First-principles data

Calculations on Ag2FBr (Amm2) with SevenNet-0 (machine-learned potential) (remark: doubtful: it relaxed to a cell whose proportions differ from the given one's by over 8%) yield a volume of 20.5 Å³ per atom.

Calculations on Ga5AlSb6 (P3m1) (+1.5% equibiaxial strain in (11-20)) with r2SCAN meta-GGA yield a volume of 29.6 Å³ per atom.

Calculations on NbZrSnO6 (P3m1) with DFT (PBE) yield a volume of 11.4 Å³ per atom.

With DFT (PBEsol), we obtain for ordered PdGe0.4Si0.6 (C2/m) a volume of 15.4 Å³ per atom.

Calculations on ordered Al0.25Ga0.75Sb (P-43m) (+1.2% uniaxial deformation along [111]) with DFT (PBE) yield a volume of 30.3 Å³ per atom.

Calculations on ordered Hf0.5Zr0.5SSe (P3m1) (-1.2% equibiaxial strain in (0001)) with PBE+D3(BJ) yield a volume of 22.5 Å³ per atom.

Calculations on Sn3Ge6Si (R3m) with DFT-LDA yield a volume of 25.8 Å³ per atom.

With SevenNet-0 (machine-learned potential), we obtain for MgSnZn2O4 (C2/m) (at p = 12 GPa) a volume of 10.7 Å³ per atom.

Calculations on Cs2BaV4O12 (P4/mmm) with PBE+U yield a volume of 20.4 Å³ per atom.

Calculations on InGa2Al3Sb6 (Cm) with DFT (PBEsol) yield a volume of 29.9 Å³ per atom.

Calculations on CaLu2ZrCu4 (R-3m) (+0.75% uniaxial deformation along [0001]) with DFT (PBE) yield a volume of 19.7 Å³ per atom.

Calculations on D022 Ni3Ta (I4/mmm) with DFT (PBEsol) yield a volume of 11.9 Å³ per atom. In experiments on it, the volume is 12.26 Å³/atom (diffraction).

With AM05, we obtain for vacancy-ordered double perovskite Rb2SnCl6 (Fm-3m) (+3% uniaxial strain along [110]) a volume of 30.9 Å³ per atom. Experimentally, unstrained Rb2SnCl6 (Fm-3m) has a volume of 28.94 Å³/atom (diffraction).

With PET-OMat-S (machine-learned potential), we obtain for In7P6As (R3m) (+0.8% equibiaxial strain in (0001)) a volume of 27.2 Å³ per atom.

Calculations on rhombohedral potassium niobate (R3m) with DFT (PBEsol) yield a volume of 12.8 Å³ per atom. Measurements on KNbO3 (P4mm) find a volume of 12.98 Å³/atom (diffraction).

Calculations on EuCo9Au4 (I4/mcm) with PBE+U yield a volume of 15.1 Å³ per atom.